phenacite-type Zn2GeO4 by r2SCAN => formation energy -1.75 eV per atom
orthorhombic RbCdCl3 (space group #62) by r2SCAN+rVV10 => formation energy -1.83 eV per atom [measured: formation enthalpy -856.3 kJ/mol (by solution calorimetry)]
tetragonal LaCuGa3 (space group #129) by r2SCAN => formation energy -0.56 eV per atom
Al2BiSb (space group I-42d) by r2SCAN+rVV10 => formation energy -0.10 eV per atom
monoclinic Tl3InS2 (space group #12) by r2SCAN+rVV10 => formation energy -0.40 eV per atom
monoclinic CdSe2O5 (space group #15) by r2SCAN => formation energy -0.98 eV per atom [measured: CdSe2O5 (phase not stated): formation enthalpy -828 kJ/mol (298 K)]
tetragonal Th5BSb4 (space group #87) by r2SCAN+rVV10 => formation energy -0.87 eV per atom
rhombohedral SrNi7C32O32 (space group #146) by r2SCAN+rVV10 => formation energy -0.62 eV per atom
rhombohedral Sr6YSc(BO3)6 (space group #148) by r2SCAN => formation energy -3.19 eV per atom
orthorhombic Cd3GaO4 (space group #31) by HSE06 => formation energy -1.23 eV per atom
monoclinic Fe8Co2Ge (space group #12) by r2SCAN => formation energy -0.10 eV per atom
orthorhombic LiZn2Ga (space group #59) by r2SCAN => formation energy -0.17 eV per atom